Simulation summary

LDA gives Ag2ScGe (P4/mmm) a minimum optical phonon frequency ω_min at the Γ point (imaginary modes negative) of 69.44 1/cm.
GGA-PBEsol predicts that BeHg4Se5 (I-4) has an average volume per atom of 25.8 Å³/atom.
GGA-PBEsol predicts that SrMg3SnN4 (Cm) has a Debye temperature from elastic constants of 454.8 K.
r²SCAN predicts that corundum-type In2S3 (external pressure of 4 GPa) (remark: without LO-TO splitting) has a top zone-centre optical mode of 368 1/cm. Experimentally, In2S3 (tetragonal defect spinel, I41/amd) at ambient pressure has a highest zone-centre phonon of 367 cm⁻¹ (Raman scattering).
GGA-PBEsol predicts that ordered KMg0.5Cd0.5Sb (P-4m2) (remark: without LO-TO splitting) has a top zone-centre optical mode of 238 1/cm.
r²SCAN predicts that Ta3AlC2 MAX phase (+1.5% axial strain along [1-100] at fixed cross-section) has a minimum optical phonon frequency ω_min at the Γ point (imaginary modes negative) of 49.07 1/cm.
r²SCAN gives BVO4 (I41/amd) (at the lattice parameters of BTaO4) a theoretical E_gap of 0.95 eV.
r2SCAN+rVV10 predicts that orthorhombic GeS (Pnma) has a theoretical E_gap of 1.29 eV. When it is measured, the band gap is 1.6 eV.
r²SCAN gives Ti6PdAg (Pm-3) a mass per unit volume of 6.342 g/cm³, a mean nearest-neighbour (NN) spacing of 2.587 angstrom, a unit cell dimension a of 5.083 angstrom and a ⟨dNN⟩ (Ag site, 12-fold coordination) of 2.850 angstrom.
r2SCAN+SOC predicts that La2AsTe (R-3m) (-0.5% biaxial strain in the (11-20) plane) has an average volume per atom of 31.7 Å³/atom.
PET-MAD-S 1.6+D3(BJ) (machine-learned potential) gives Na3HCl2 (P-3m1) an average volume per atom of 19.2 Å³/atom.
vdW-DF3-opt2 predicts that ZrNi5 (Cmmm) has a theoretical E_gap of 0.00 eV. As measured, ZrNi5 (AuBe5 type, F-43m) has a band gap of 0 eV (a metal, no gap).
r²SCAN predicts that ordered RbAuSe0.5Te0.25S0.25 (Imm2) has a unit cell dimension a of 6.896 angstrom, a b-axis length of 14.01 angstrom, a unit-cell edge length c of 8.365 angstrom, a mass per unit volume of 5.947 g/cm³, a mean nearest-neighbour (NN) spacing of 2.772 angstrom and a minimum distance from Te to its nearest neighbors of 2.591 angstrom.
r²SCAN gives Ag3BiS4 (I-42m) (remark: without LO-TO splitting) a top zone-centre optical mode of 260 1/cm.
HSE gives RhCu4Al3 (P3m1) (remark: doubtful: it includes the strain energy of another functional's geometry) a heat of formation of -0.15 eV atom⁻¹.
HSE06+BSE gives GaAl3N4 (Amm2) (-1.5% biaxial strain in the (001) plane) a refractive index n at 589 nm with electron-hole interaction of 2.314.